- hexagonal CoPu2 (P-62m), +1.2% biaxial strain in the (0001) plane: CHGNet 0.3.0 (machine-learned potential) ΔE vs. the undeformed cell 1.355 meV atom⁻¹, average in-plane normal stress (+ tensile, − compressive) 0.692 GPa
- PtO2, nanosheet, on the lattice of SnO2: optB88-vdW ionization potential (IP) 7.37 eV
- monoclinic In3PAsSb (Pm), -3.6% uniaxial strain along [100], other dimensions held: HSE06 hybrid DFT (remark: doubtful) extinction coefficient at 589 nm 0.518
- orthorhombic Ge5Si4C (Imm2): MACE-MPA-0 (machine-learned potential) Debye temperature (elastic) 380.4 K
- hexagonal Ir6TiTa (P-6m2): MACE-MPA-0 (machine-learned potential) lowest zone-centre optic mode frequency (negative when imaginary) 99.10 cm-1
- ScBiO3 (P-3m1): GGA-PBEsol volume 13.1 Å³ per atom; vs measured: ScBiO3 (C2): volume 13.73 Å³/atom (diffraction)
- tetragonal Ga3Ag4ZnSr2 (P-4m2): r2SCAN meta-GGA reflectivity at 589 nm 73.48 %, refractive index n (λ = 589 nm) 1.369, extinction coefficient at 589 nm 3.878, refractive index n (λ = 193 nm) 1.040, extinction coefficient at 193 nm 1.605
- Cd4S3Se (Pmc21): GGA-PBEsol energy difference ΔE with respect to the Pmn21 ordered configuration 0.222 meV atom⁻¹
- tetragonal Ir3FeMn4 (I4/mmm): HSE06 hybrid DFT theoretical band-gap energy 0.00 eV
- half-Heusler PtTiGe, -0.75% uniaxial strain along [110]: PET-MAD-S 1.6 (machine-learned potential) ΔE vs. the undeformed cell 0.577 meV atom⁻¹, uniaxial normal stress (compression negative) -1.391 GPa
- rhombohedral Sn5Mg2S5Se2 (R3m), -2.4% biaxial strain in the (10-10) plane, other dimensions held: r2SCAN meta-GGA D(E) averaged from about 0.4 eV below to about 0.4 eV above E_F 0.057 states/eV per atom, ΔE vs. the undeformed cell 12.77 meV atom⁻¹, average in-plane normal stress (+ tensile, − compressive) -3.848 GPa
- trigonal RuK2F6 (P-3m1): r2SCAN meta-GGA net spin moment 0.22 μB per atom